DFT results

| compound | symmetry | system | method | remark | result | lab value |
|---|---|---|---|---|---|---|
| InHg2AgS4 | No. 8 | Sb substituting for Hg (SbHg) (site 1 of 2), 1-in-8 replacement | r2SCAN+D3(BJ) | - | substitution energy 1.03 eV | - |
| NiLa2 | No. 12 | (110) surface plane, 14.0 Å slab | BLYP | doubtful: the cells may differ in a second way, such as a distortion that only some of them made, so their differences needn't come from the stated change | work function 1.45 eV | - |
| indium monosulfide (InS) | No. 166 | - | r2SCAN+D3(BJ) | - | volume 26.5 Å³/atom | InS (Pnnm): volume 23.29 Å³/atom (diffraction) |
| Zn2BaSb2 | No. 129 | (100) surface plane, 12.6 Å slab | BLYP | doubtful | density of states within about 0.2 eV of the Fermi level 0.382 states/eV per atom | - |
| Heusler InAg2Ho | - | - | DFT (PBEsol) | - | lattice constant a 6.902 Å | a = 6.893 Å (diffraction) |
| GaNiPtRh | No. 216 | - | PET-OMat-S (machine-learned potential) | without LO-TO splitting | highest zone-center phonon 205 cm-1 | - |
| 2H-barium nickelate | No. 194 | (11-20) surface plane, 5.6 Å slab | r2SCAN+rVV10 | - | theoretical smallest direct gap 1.546 eV | - |
| Ti6BP2 | No. 189 | - | r2SCAN-L | - | density of states within about 0.2 eV of the Fermi level 0.353 states/eV per atom | - |
| AlGa3InSb5 | No. 8 | (010) surface plane, 4.4 Å slab | HISS+SOC | - | theoretical smallest direct gap 1.933 eV | - |
| B20 NiSi | P213 | - | DFT-LDA | doubtful: it includes the strain energy of another functional's geometry | formation energy -0.43 eV/atom | NiSi (Pnma): formation enthalpy -20.5 kcal/mol (298 K) |
| VCoS3 | No. 11 | (100) surface plane, 5.8 Å slab | r2SCAN meta-GGA | - | density of states within about 0.2 eV of the Fermi level 0.871 states/eV per atom | - |
| Co2Fe | No. 12 | (001) surface plane, 11.9 Å slab | DFT (PBEsol) | - | density of states within about 0.2 eV of the Fermi level 0.980 states/eV per atom; spin polarisation near the Fermi level -68.90 %; largest spin moment on one atom 2.651 μB | - |